DFT results

Q: What does r²SCAN give for tetragonal GdPb (P4/mmm)?
A: The mean atomic volume is 28.4 A^3/atom.

Q: What does GGA-PBEsol give for hexagonal BaNbS3 (P63/mmc)?
A: The mean atomic volume is 22.4 A^3/atom.

Task: estimate the r2SCAN+rVV10 result for tetragonal In4GeSb4 (I4/m).
Answer: mean atomic volume 31.2 A^3/atom

Task: estimate the r²SCAN result for tetragonal LaMnSi (P4/nmm).
Answer: mean atomic volume 22.2 A^3/atom

Q: What does r²SCAN give for tetragonal Ta5Ni4P4 (I4/m)?
A: The mean atomic volume is 13.2 A^3/atom.

Q: What does r2SCAN+rVV10 give for tetragonal Zr3Si (P42/n)?
A: The mean atomic volume is 20.5 A^3/atom.

Q: What does r²SCAN give for rhombohedral Ba3Ru2O9 (R-3m)?
A: The mean atomic volume is 13.8 A^3/atom.

Task: estimate the r²SCAN result for orthorhombic HoNiIr (Imma).
Answer: mean atomic volume 16.1 A^3/atom

Task: estimate the r2SCAN+rVV10 result for Zn2BeSe3 (I-4m2).
Answer: mean atomic volume 20.6 A^3/atom

Task: estimate the r2SCAN+rVV10 result for rhombohedral Ga2SbP (R3m).
Answer: mean atomic volume 24.1 A^3/atom

Q: What does r2SCAN+rVV10 give for orthorhombic indium(II) sulfide (Pnnm)?
A: The mean atomic volume is 23.7 A^3/atom.
When it is measured, the volume is 23.29 Å³/atom (diffraction).

Q: What does r²SCAN give for cubic TiV2O7 (Pa-3)?
A: The mean atomic volume is 15.7 A^3/atom.

Task: estimate the r²SCAN result for palladium (NSP calculation).
Answer: mean atomic volume 15.0 A^3/atom
As measured, Pd (Fm-3m) has a volume of 14.75 Å³/atom (diffraction).

Q: What does r2SCAN+rVV10 give for MgHgSi2P4 (I-4)?
A: The mean atomic volume is 20.8 A^3/atom.

Task: estimate the r2SCANh result for tetragonal Cu7In8GeS16 (I-4).
Answer: mean atomic volume 22.0 A^3/atom

Q: What does r2SCAN+D4 give for rhombohedral arsenic(III) selenide (R-3m)?
A: The mean atomic volume is 23.2 A^3/atom.
Experimentally, As2Se3 (P21/c) has a volume of 25.93 Å³/atom (diffraction).

Task: estimate the r2SCANh result for monoclinic Sn7WO16 (C2).
Answer: mean atomic volume 11.8 A^3/atom

Task: estimate the r²SCAN result for orthorhombic Cu2MnSe4 (Imma).
Answer: mean atomic volume 19.8 A^3/atom

Task: estimate the r²SCAN result for rhombohedral ErZr2Fe9 (R-3m).
Answer: mean atomic volume 14.6 A^3/atom

Task: estimate the r2SCAN+rVV10 result for tetragonal Cd4BeSe5 (I-4).
Answer: mean atomic volume 25.6 A^3/atom

Q: What does r2SCAN+rVV10 give for trigonal SrCu3As2 (P-3m1)?
A: The mean atomic volume is 17.6 A^3/atom.

Task: estimate the r²SCAN result for monoclinic SrLaMgNbO6 (Pc) (NSP calculation).
Answer: mean atomic volume 12.7 A^3/atom

Q: What does r2SCANh give for monoclinic Ag3BiTe4 (C2/m)?
A: The mean atomic volume is 27.9 A^3/atom.

Q: What does r²SCAN give for cubic SrAcTl2 (Fm-3m)?
A: The mean atomic volume is 34.4 A^3/atom.

Task: estimate the r²SCAN result for cubic YCu3Ni4O12 (Im-3).
Answer: mean atomic volume 9.2 A^3/atom

Task: estimate the r²SCAN result for orthorhombic Y3Rh (Pnma).
Answer: mean atomic volume 27.3 A^3/atom

Q: What does r²SCAN give for triclinic Sc7Al8TaF48 (P-1)?
A: The mean atomic volume is 13.2 A^3/atom.

Q: What does r2SCAN+rVV10 give for orthorhombic CsLa2I7 (Cmmm)?
A: The mean atomic volume is 50.2 A^3/atom.

Q: What does r²SCAN give for tetragonal HfNb4Sb4 (I4/m)?
A: The mean atomic volume is 21.9 A^3/atom.

Q: What does r²SCAN give for orthorhombic Pd4PbSb3 (Imm2)?
A: The mean atomic volume is 21.0 A^3/atom.

Task: estimate the r2SCAN+rVV10 result for orthorhombic RbYCdS3 (Cmcm).
Answer: mean atomic volume 26.7 A^3/atom

Task: estimate the r²SCAN result for Li4RhIn (P21/m).
Answer: mean atomic volume 15.4 A^3/atom